- CH3Cl3Sn [Pnma, #62], pressure: 1 GPa: HSE06+D3 calculated lowest direct bandgap 5.219 eV
- V3Re2Al [P4/mmm, #123]: DFT-PBEsol cell volume per atom 13.7 Å³ per atom
- Ca4Al2Ge2AsP [Pm, #6]: MACE-MPA-0 (machine-learned potential) bulk modulus B_0 46 GPa
- InAsS3Se [P1, #1]: PET-OMat-S (machine-learned potential) (remark: without LO-TO splitting) top zone-centre optical mode 383 cm-1
- InPS2Se2 [P1, #1]: DFT-PBEsol a 5.773 Å, cell parameter along the b axis 5.785 Å, lattice constant c 6.073 Å, mass per unit volume 3.976 g/cc, average nearest-neighbor distance 2.185 Å
- C26H26Br2N2S3 [P-1, #2]: PET-MAD-S 1.6+D3(BJ) (machine-learned potential) cell volume per atom 10.8 Å³ per atom [experiment: volume 11.26 Å³/atom (298 K, diffraction)]
- Cs2SeO3 [P321, #150]: evGW@r2SCAN calculated energy band gap 7.18 eV
- face-centered cubic Ir, (110)-plane biaxial strain: +1.5%: optB88-vdW DOS near E_F (about ±0.2 eV) 1.028 states/eV per atom, average electron speed at the Fermi level 7.235 10⁵ m/s, energy difference ΔE with respect to the unstrained lattice 13.84 meV/atom, mean in-plane stress (negative in compression) 9.668 GPa
- Cr2GaC MAX phase, (0001)-plane biaxial strain: -1%: DFT-r2SCAN DOS near E_F (about ±0.2 eV) 0.682 states/eV per atom, energy difference ΔE with respect to the unstrained lattice 2.458 meV/atom, mean in-plane stress (negative in compression) -3.770 GPa
- BeO [P42/mnm, #136], (001)-plane biaxial strain: -0.5%: DFT-PBEsol a 4.591 Å, lattice constant c 2.697 Å, mass per unit volume 2.923 g/cc, average nearest-neighbor distance 1.616 Å, shortest Be–neighbor distance in the first coordination shell 1.616 Å, d_max from Be to its first coordination shell 1.667 Å [experiment: unstrained BeO (rutile, P42/mnm): density 2.69 g/cm³ (high-temperature form, above about 2050 C); unstrained BeO (β, P42/mnm): a = 4.75, c = 2.74 Å (high-temperature phase, prepared at 2100 C, X-ray diffraction)]
- CaLaGaGe [Amm2, #38]: DFT-HSE06 calculated energy band gap 0.00 eV
- La6LuSe8 [Fm-3m, #225]: PBEsol+U+SOC DOS near E_F (about ±0.4 eV) 0.476 states/eV per atom
- Ta5Mo3 [P4/mmm]: DFT-HSE06 DOS near E_F (about ±0.2 eV) 0.796 states/eV per atom
- LuGa2Al4P7 [Imm2], at 2 GPa: DFT-PBEsol calculated energy band gap 0.88 eV
- V7Cu [I4/mmm, #139]: DFT-r2SCAN DOS near E_F (about ±0.2 eV) 1.136 states/eV per atom
- Cu2ZnCdGa2S6 [P1, #1], (001)-plane biaxial strain: -2.4%: PET-OMAD-S (machine-learned potential) energy difference ΔE with respect to the unstrained lattice 10.51 meV/atom, mean in-plane stress (negative in compression) -3.697 GPa
- TiIr [Pmma, #51]: rVV10 cell volume per atom 15.4 Å³ per atom [experiment: TiIr (P4/mmm): volume 14.74 Å³/atom (diffraction)]
- Ge7SiC4 [P3m1, #156]: DFT-HSE06 (remark: doubtful: it includes the strain energy of another functional's geometry) enthalpy of formation 0.62 eV atom⁻¹
- Ag2InGaSe4 [P-3m1]: DFT-r2SCAN enthalpy of formation -0.37 eV atom⁻¹
- LiRu3C [Pm-3m, #221]: SevenNet-l3i5 (machine-learned potential) enthalpy of formation 0.21 eV atom⁻¹
- TaNb6 [I4/mmm]: DFT-r2SCAN mass per unit volume 9.733 g/cc, average nearest-neighbor distance 2.857 Å, a 3.301 Å, lattice constant c 23.12 Å, mean distance d_avg of the 8 nearest atoms from the Ta site 2.865 Å
- hexagonal LiO, +1.5% uniaxial deformation along [1-100], cell otherwise fixed: AM05 (remark: doubtful) directionally averaged hole effective mass (harmonic mean) 2.500 m₀
- As4Al2NSb5 [Pm, #6]: MACE-MPA-0 (machine-learned potential) (remark: doubtful: it relaxed to a cell whose proportions differ from the given one's by over 8%) cell volume per atom 27.2 Å³ per atom
- monoclinic NbTe2 [C2/m, #12], uniaxial strain ∥ [010]: +0.75%: DFT-r2SCAN cell volume per atom 27.7 Å³ per atom [experiment: unstrained NbTe2 (C2/m): volume 26.20 Å³/atom (diffraction)]
- CaHgPH [P63mc, #186]: SevenNet-l3i5 (machine-learned potential) bulk modulus B_0 61 GPa
- Mo3VS8 [P-6m2, #187], pressure: 3 GPa: DFT (LDA) DOS near E_F (about ±0.4 eV) 0.226 states/eV per atom, largest local magnetic moment (spin contribution) 0.000 Bohr magnetons
- W2CoPt [Pmmm, #47], lattice fixed to that of W2IrPt: DFT-PBEsol DOS near E_F (about ±0.2 eV) 0.785 states/eV per atom, average electron speed at the Fermi level 3.199 10⁵ m/s, spin polarization near the Fermi level 20.28 %, VRH shear modulus G 104.1 GPa, VRH-averaged elastic modulus E 271.1 GPa, largest local magnetic moment (spin contribution) 0.330 Bohr magnetons
- NiAu2 [C2/m], at 8 GPa: DFT-HSE06 DOS near E_F (about ±0.2 eV) 0.252 states/eV per atom, spin polarization near the Fermi level -18.45 %, largest local magnetic moment (spin contribution) 0.937 Bohr magnetons
- La2YIn3Se6 [C2/m]: DFT-PBEsol bulk modulus B_0 40 GPa
- anatase TiO2 [I41/amd, #141]: DFT (LDA) (remark: doubtful: it includes the strain energy of another functional's geometry) total energy with respect to the Pbcn structure -2.07 meV/atom
- α-WCl6, strained +2.25% in shear between [1-100] and [11-20]: rev-vdW-DF2 (remark: doubtful) directionally averaged hole effective mass (harmonic mean) 1.265 m₀
- Co6CAs2 [P-31m, #162], pressure: 10 GPa: HSE03 total magnetic moment per atom 1.07 Bohr magnetons per atom